First-principles data

DFT (r2SCAN) predicts that Ba$_2$TiS$_2$Te$_2$ (I4/mmm, tetragonal) has a volume of 29.7 Å³ per atom. DFT-PBEsol gives Ca2Zn (I4/mcm) a volume of 29.7 Å³ per atom. TM gives LiAg$_3$ZrSe$_4$ (lithium silver zirconium selenide) (P$\bar{4}$3m, cubic) a volume of 25.2 Å³ per atom. DFT-PBEsol gives Ge$_2$Zn$_3$O$_5$ (Cm, monoclinic) (remark: doubtful: two programs disagree under PBEsol) a volume of 13.2 Å³ per atom. DFT-PBEsol predicts that MgTiN2 (R-3m) (+1% biaxial strain in the (0001) plane) has a volume of 9.8 Å³ per atom. DFT-PBEsol predicts that the Ti-Mo-Ni compound Ti$_2$MoNi (P4/mmm, tetragonal) has a volume of 14.2 Å³ per atom. PET-MAD-S 1.6 (machine-learned potential) gives Ga$_3$Al$_3$As$_2$Sb$_4$ (P3m1, trigonal) a volume of 27.2 Å³ per atom. DFT (r2SCAN) gives In$_3$Al$_2$P$_2$Sb$_3$ (R3m, rhombohedral) a volume of 28.9 Å³ per atom. DFT-PBEsol gives LaPtSi$_3$ (lanthanum platinum silicide) (I4mm, tetragonal) a volume of 18.0 Å³ per atom. DFT-PBEsol predicts that GaSi$_2$Ge (R3m, rhombohedral) has a volume of 17.8 Å³ per atom. hybrid DFT (HSE06) predicts that Cs$_4$Na$_2$Li$_2$TeSe$_3$ (Fmm2, orthorhombic) (at 1.5 GPa) has a volume of 31.2 Å³ per atom. DFT (LDA) gives the Hf-Au-Ni-Cu compound HfAuNiCu (Pmmm, orthorhombic) a volume of 14.4 Å³ per atom. DFT (r2SCAN) gives the Ti-Ru-Cu compound Ti$_3$RuCu$_4$ (P4/mmm, tetragonal) a volume of 13.4 Å³ per atom. r2SCAN+D3(BJ) gives CuInSe$_2$ (copper indium selenide) (Pm, monoclinic) (at 0.5 GPa) a volume of 22.9 Å³ per atom. As measured, CuInSe2 (I-42d) at ambient pressure has a volume of 24.26 Å³/atom (diffraction). PET-OMat-S (machine-learned potential) gives the Ba-Hg compound Ba$_4$Hg (I4/m, tetragonal) a volume of 52.6 Å³ per atom. hybrid DFT (HSE06) predicts that CdHfN$_2$ (cadmium hafnium nitride) (R$\bar{3}$m, rhombohedral) (-0.8% biaxial strain in the (0001) plane) has a volume of 12.4 Å³ per atom.